Calculated properties

rhombohedral NaAgBr6 (space group No. 148) by PBEsol -> volume 28.5 Å³/atom
rhombohedral SrCaMgN6C6O6 (space group No. 146) by r2SCAN+D3(BJ)-ATM -> mean electronic relative permittivity 3.294, long-wavelength refractive index (mean over directions) 1.815, birefringence (extraordinary less ordinary index) -0.309
RbKAu4P2 (space group I-4) by r2SCAN (remark: doubtful) -> static dielectric constant 17.0
chalcopyrite ZnGeAs2, (001) in-plane biaxial strain of +3.6% by r2SCAN (remark: without LO-TO splitting) -> highest zone-center phonon 260 cm-1 [experimental value: unstrained ZnGeAs2 (I-42d): highest zone-centre phonon = 276 cm⁻¹ (room-temperature micro-Raman)]
trigonal In4N3P (space group No. 156) by LDA -> formation energy -0.09 eV/atom
cubic BaF2, (110) in-plane biaxial strain of +0.8% by r2SCAN -> lowest optical phonon at the zone centre (negative if imaginary) 179.2 cm⁻¹, mean lattice thermal conductivity at 300 K 7.061 W/(m K), mean lattice thermal conductivity at 300 K with a single isotope of each element 7.080 W/(m K) [experimental value: unstrained BaF2 (Fm-3m): thermal conductivity = 11.7 W/(m K)]
tetragonal Sc2Pt2Ni2ZnIn (space group No. 115) by PBEsol -> density of states within about 0.4 eV of the Fermi level 0.590 states/eV per atom, highest zone-centre vibration of the computed cell 282.4 cm⁻¹
tetragonal BaCo2Ge2 (space group No. 139) by BLYP -> volume 20.9 Å³/atom
rhombohedral CdHg4SeTe4 (space group No. 160), (11-20) in-plane biaxial strain of +4.5% by HSE12s -> calculated band gap 0.00 eV
rhombohedral YSc3GaN5 (space group No. 160) by PET-OMat-S (machine-learned potential) -> volume 11.8 Å³/atom
rhombohedral BSiPN4 (space group No. 146) by r2SCAN+D4 -> calculated band gap 4.81 eV
monoclinic Sc5Nb2O12 (space group No. 12), (100) in-plane biaxial strain of -0.5% by HSE06 -> calculated band gap 0.00 eV